First-principles data

Q: What does HSE06 give for Ir2RuVO8 (#71)?
A: The calculated band gap is 0.0 eV.

Task: estimate the r2SCAN+D3(BJ) result for Hg2Ag2LaMg (#164).
Answer: calculated band gap 0.0 eV

Task: estimate the r2SCAN+rVV10 result for Sn2ZrS3Se3 (P3m1) (at 1 GPa).
Answer: calculated band gap 0.9 eV

Q: What does GW (G0W0 from r2SCAN) give for Al3NAs2 (#119)?
A: The calculated band gap is 1.2 eV.

Task: estimate the HSE06 result for Al6PAs5 (P-4m2).
Answer: calculated band gap 2.0 eV

Q: What does HSE06 give for PbCsCO3F (#187) (+0.5% biaxial strain parallel to (0001))?
A: The calculated band gap is 4.8 eV.
In the lab, unstrained PbCsCO3F (P-6m2) shows a band gap of 4.1 eV (experimental value quoted from Tran et al. 2014).

Q: What does B1WC give for Al2InAs2Sb (#6) (at the lattice parameters of GaAl2As2Sb)?
A: The calculated band gap is 1.2 eV.

Task: estimate the vdW-DF3-opt2 result for CaHOF (#160) (+1.6% biaxial strain parallel to (0001)).
Answer: calculated band gap 4.6 eV

Q: What does evGW0@r2SCAN give for GaAl5SbAs5 (P3m1) (-4.5% biaxial strain in the (0001) plane)?
A: The calculated band gap is 0.9 eV.

Task: estimate the WC result for L21 AlNi2Ta (+1% biaxial strain parallel to (001)).
Answer: calculated band gap 0.0 eV
In the lab, unstrained AlNi2Ta (Heusler, Fm-3m) shows a band gap of 0 eV (a metal, no gap).

Task: estimate the HISS result for ordered Mg0.5Zn0.5S0.5Se0.25Te0.25 (#6).
Answer: calculated band gap 3.0 eV

Task: estimate the HSE12s+SOC result for Sb2Se2Te (#166) (uniaxial strain ε = -3% along [11-20]).
Answer: calculated band gap 0.4 eV

Q: What does GW (G0W0 from PBE) give for cubic Li3Sb (+1% biaxial strain parallel to (001))?
A: The calculated band gap is 1.3 eV.
Measurements on unstrained Li3Sb (β, Fm-3m) find a band gap of 1.25 eV.

Task: estimate the r2SCAN+D3(BJ)-ATM result for wurtzite GaP (P63mc) (+1.5% biaxial strain in the (11-20) plane, other dimensions held).
Answer: calculated band gap 1.7 eV
As measured, GaP (wurtzite, P63mc) has a band gap of 2.13 eV (nanostructure, 4 K).

Task: estimate the HSE06 result for GeTiO4 (#65) (at the lattice parameters of GeSiO4).
Answer: calculated band gap 3.2 eV

Task: estimate the r2SCAN result for ScInAlN3 (P3m1) (+2% biaxial strain in the (0001) plane, other dimensions held).
Answer: calculated band gap 2.1 eV